Computed values

Zn$_2$Mo$_3$N (P4$_1$32)
functional: r2SCAN meta-GGA
formation energy: -0.21 eV/atom

Y$_2$C (R$\bar{3}$m)
functional: DFT-LDA
area-averaged γ of the equilibrium crystal shape (ECS): 1.06 J/m^2
flatness of the Wulff construction: 1.47
elongation of the equilibrium morphology: 1
sphericity of the Wulff shape: 0.88
E$_f$ of a 5 nm nanoparticle: -0.132 eV/atom

ilmenite-type NbLiO$_3$
functional: HSE06 hybrid DFT
calculated E$_g$^dir: 5.61 eV
calculated E$_g$^SOC: 5.61 eV
ρ$_{calc}$: 4.40 g/cm³
formation energy ΔE$_{cp}$ relative to the most competing phases: 24 meV/atom
measured: NbLiO3 (R3c): smallest direct gap = 3.9 eV (single crystal, 298 K, direct transition), density = 4700 kg/m³ (single crystal, trigonal 3m); NbLiO3 (trigonal, R3c): band gap = 4.0 eV

BiCdAs (C2/m)
functional: r2SCAN+rVV10
ρ$_{calc}$: 8.41 g/cm³
formation energy ΔE$_{cp}$ relative to the most competing phases: 143 meV/atom
cohesive energy E$_c$: 2.27 eV/atom
density of states at the Fermi level: 0.16 per eV per atom

InHgCuTe$_3$ (C222)
functional: r2SCAN+rVV10
net spin moment: 0.00 μB per atom

Pb$_3$La$_6$N$_2$(001) surface (I4/mmm)
functional: r2SCAN meta-GGA
work function Φ: 2.88 eV

MgY$_2$Se$_4$ spinel
functional: r2SCAN+rVV10
ρ$_{calc}$: 4.42 g/cm³
formation energy ΔE$_{cp}$ relative to the most competing phases: 7 meV/atom
cohesive energy E$_c$: 5.02 eV/atom

CrV$_6$Si(111) surface (Pm$\bar{3}$)
functional: r2SCAN meta-GGA
E$_{surf}$: 2.79 J/m^2

ZrSrGe$_2$O$_7$ (C2)
functional: r2SCAN meta-GGA
ρ$_{calc}$: 4.72 g/cm³
formation energy ΔE$_{cp}$ relative to the most competing phases: 12 meV/atom
cohesive energy E$_c$: 5.86 eV/atom

GaCdPS (R3m)
functional: HSE06 with spin-orbit coupling where it matters, at 300 K
density of states effective mass of holes calculated with the HSE06 hybrid functional: 0.65 m0

GaSbO$_4$ (Cmmm)
functional: DFT (PBEsol)
ρ$_{calc}$: 6.50 g/cm³
measured: GaSbO4 (rutile, P42/mnm): density = 6.54 g/cm³

rock salt BaO (Fm$\bar{3}$m)
functional: derived from a search for surface states (r2SCAN)
bulk bandgap retention at the surface with a semilocal functional: 100 %

Ni$_5$Fe$_4$(100) surface (P4/mmm)
functional: r2SCAN meta-GGA
E$_{surf}$: 2.57 J/m^2

chalcopyrite MgSiAs$_2$
functional: G0W0@r2SCAN
calculated E$_g$^QP (G₀W₀): 2.09 eV
measured: optical gap = 1.83 eV (at an unstated temperature)

SnZrSe$_4$ (Imm2)
functional: HSEsol
net spin moment: 0.00 μB per atom

ZrCu$_{16}$La$_7$O$_{32}$ (P1)
functional: r2SCANh
formation energy: -1.87 eV/atom

HT-clinoenstatite MgSiO$_3$
functional: a fit to the RPA's screening (on r2SCAN's bands)
inverse range of the dielectric screening: 1.43 Å⁻¹

Mo$_2$Zn$_3$O$_9$ (P2$_1$/m)
functional: r2SCAN meta-GGA
modulus of rigidity (G): 28 GPa
elastic modulus: 71 GPa

wurtzite GaN (P63mc), interstitial Ag
functional: r2SCAN, against HSE06's band edges
deepest defect level measured from the nearest band edge: 0.43 eV

TmNbO4 (C2/c)
functional: the study of doping limits (r2SCAN, against HSE06's band edges)
E$_C$ − E$_F$ at the n-type doping limit: 0.51 eV
Fermi-level limit for hole doping, measured upward from the top of the valence band: 1.32 eV

Mg2CdS3 (C2/m)
functional: r2SCAN+rVV10
calculated energy band gap: 2.19 eV

MgZrMo3O12 (Pna21)
functional: HSE06 hybrid DFT
calculated energy band gap: 4.98 eV

NbAgRb$_2$Se$_4$(001) surface (Fddd)
functional: r2SCAN+rVV10
E$_{surf}$: 0.19 J/m^2

Au$_3$Hf(021) surface (Pmmn)
functional: r2SCAN meta-GGA
E$_{surf}$: 1.18 J/m^2

NiFe$_{53}$ (R32)
functional: r2SCAN meta-GGA
site magnetic moment (max.): 3.11 μB
μ_0M_s: 2.60 T
abs(P(E$_F$)): 51 %
energy by which FM order is favored over the best competing order: 41 meV per magnetic atom

Mg2HgZn2Se5 (I-4m2)
functional: r2SCAN+rVV10
ρ$_{calc}$: 5.13 g/cm³
formation energy ΔE$_{cp}$ relative to the most competing phases: 29 meV/atom
cohesive energy E$_c$: 3.07 eV/atom

GaTi$_2$ (P6$_3$/mmc)
functional: r2SCAN meta-GGA
formation energy: -0.46 eV/atom
measured: formation enthalpy = -0.4042 eV/atom (powder, 298 K, direct synthesis calorimetry)

D022 Ga$_3$Hf
functional: r2SCAN meta-GGA
mean energy for a set of vacant lattice sites: 1.48 eV

Zn$_2$Au$_4$Ag$_5$(10$\bar{2}$) surface (P2/m)
functional: r2SCAN meta-GGA
E$_{surf}$: 0.91 J/m^2

TmSmO$_3$ (Pnma)
functional: HSE06 hybrid DFT
remark: 4f levels left out
calculated E$_g$^dir: 6.40 eV

CuNbO3 (C2/m)
functional: HSE06 hybrid DFT
calculated E$_g$^dir: 2.25 eV
measured: smallest direct gap = 2.09 eV (powder, diffuse reflectance)

ZnTa$_8$ (I4/mmm)
functional: r2SCAN meta-GGA
net spin moment: 0.00 μB per atom